Calculated properties

DFT-HSE06 predicts that MoO<sub>3</sub> (space group Amm2) has a calculated minimum direct band gap of 3.83 eV. In experiments on MoO3 (orthorhombic alpha-MoO3, Pnma), the smallest direct gap is 3.2 eV (nanostructure, diffuse reflectance spectroscopy).

r²SCAN+rVV10 predicts that Tm<sub>3</sub>S<sub>4</sub> (space group I4/mmm) has a minimum principal-axis plasma energy ħω_p,min of 3.34 eV, a second-highest principal plasma energy divided by the highest of 1, an α<sub>sol</sub> (flat surface) of 58 %, a visible light transmittance of a film 10 nm thick of 88 %, a plasmonic quality factor −ε<sub>1</sub>/ε<sub>2</sub> at 1064 nm of 5.35 and a 1064 nm reflectivity of 83 %.

DFT-r2SCAN gives Ca<sub>4</sub>DyO<sub>5</sub> (space group I4/m) an E<sub>form</sub> of -3.17 eV/atom.

DD-RSH-CAM with spin-orbit coupling predicts that Ga<sub>19</sub>P<sub>7</sub>Se<sub>13</sub> (space group Cm) has a calculated band gap of 1.64 eV.